First-principles data

NiF3 in R-3 by r2SCAN+U -> bulk modulus 57 GPa
trititanium pentoxide (Ti3O5) in No. 12 by r2SCAN+U -> bulk modulus 138 GPa
barium phosphide (BaP8) in No. 2 by diffusion Monte Carlo on cohesion (with LDA's fixed nodes, against r2SCAN) -> correction by diffusion Monte Carlo to the cohesive energy -0.07 eV per atom
Cu3Co3Te2O12 in No. 148 by r2SCAN+U -> calculated band gap 1.5 eV
strontium calcium rhodium oxide (Sr3CaRhO6) in No. 167 by r2SCAN -> volume 14 Å³ per atom
Mo2Fe21C6 in Fm-3m by r2SCAN -> magnetic moment 1.5 μB per atom
(11-20) wurtzite gallium arsenide surface by r2SCAN -> surface energy 0.6 J/m²; vs expt.: GaAs (F-43m): surface energy = 0.73 J/m² (single crystal, (110) face, indentation bend fracture)
zinc vanadium oxide (ZnV3O7) in No. 62 by r2SCAN+U -> largest atomic moment 0.73 μB, magnetisation 0.26 T, lead of parallel spins over the best other order 0.8 meV per magnetic atom
hafnium vanadium germanide (HfVGe) in No. 139 by r2SCAN -> largest atomic moment 1.13 μB, magnetisation 0.00 T, size of the spin polarisation at Fermi level 0.00 %, lead of parallel spins over the best other order -32 meV per magnetic atom
C15 ThIr2 by the RPA on formation and cohesion (on r2SCAN's orbitals) -> formation energy by the RPA -0.75 eV per atom; vs expt.: formation enthalpy = -234 kJ/mol (high-temperature direct synthesis calorimetry)
manganese boride (Mn5B6) in No. 65 by r2SCAN+DMFT at 600 K with a fixed double counting, paramagnetic -> paramagnet's gap by DMFT 0.0 eV, paramagnet's largest lasting local moment along one axis by DMFT 1.33 μB
Ti4PdCu in P4/mmm, double counting: fixed, bands: pbesol, kelvin: 600 by PBEsol+DMFT at 600 K with a fixed double counting, paramagnetic -> paramagnet's gap by DMFT 0.0 eV, mass enhancement by DMFT 1.10, electronic heat capacity coefficient γ by DMFT, per formula unit 6.7 mJ/(mol K²), paramagnet's largest lasting local moment along one axis by DMFT 0.10 μB, largest instantaneous local moment along one axis by DMFT 1.67 μB